Computed values

* TaWNb2Si4As4 (I4mm): hybrid DFT (HSE06) density of states within about 0.4 eV of the Fermi energy 0.211 states/eV per atom
* α-nickel molybdate, (100) biaxial strain, ε = +1.6%: DFT (r2SCAN) (remark: doubtful) directional harmonic mean hole mass ⟨1/m_h*⟩⁻¹ 4.211 m₀
* orthorhombic TiPd martensite, under uniaxial strain of -1% in the [001] direction: hybrid DFT (HSE06) average volume per atom 15 Å3/atom [experiment: unstrained TiPd (Pm-3m): volume 16.08 Å³/atom (diffraction)]
* Cu5AgSe (P4/mmm): hybrid DFT (HSE06) calculated bandgap energy 0.0 eV